Calculated properties

compound & symmetry & case & method & remark & result & lab value \\
\hline
orthorhombic NiCoFe2(110) surface & No. 47 & 7.9 Å slab & LDA & - & DOS within ~0.2 eV of EF 1.640 states/eV per atom; spin polarization around the Fermi energy 1.75 %; maximum local spin moment 2.217 Bohr magnetons & - \\
tetragonal CuBiSeO & No. 129 & neutral Bi-on-Cu antisite defect, vs. pure elements, 32 atoms/cell & r2SCAN & - & formation enthalpy 3.31 eV & - \\
monoclinic ordered Mg0.2Zn0.8O & No. 8 & neutral missing Zn atom (site 4 of 4), vs. pure elements, 30 atoms/cell & LDA & doubtful: it includes the strain energy of another functional's geometry & formation enthalpy 6.36 eV & - \\
orthorhombic PtZrGe2 & No. 51 & - & PBE & doubtful: it includes the strain energy of another functional's geometry & E_f -0.56 eV atom⁻¹ & - \\
MnFeP2Te6 & R3 & sheet, 1 layer & rVV10 & - & cleavage energy 0.44 J/m2 & - \\
stishovite (SiO2) & No. 136 & (001) surface, 4.0 Å slab & PBEsol & - & calculated energy band gap 1.96 eV & bulk SiO2 (P42/mnm): optical gap 8.75 eV (single crystal, 290 K, optical absorption threshold) \\
monoclinic Zn2CdO3 & No. 8 & - & RPBE & - & volume 14.2 Å³/atom & - \\
tetragonal Al3Ni2Co(110) surface & No. 123 & 4.0 Å slab & PET-OMAD-S (machine-learned potential) & - & surface energy γ 1.97 J/m2 & - \\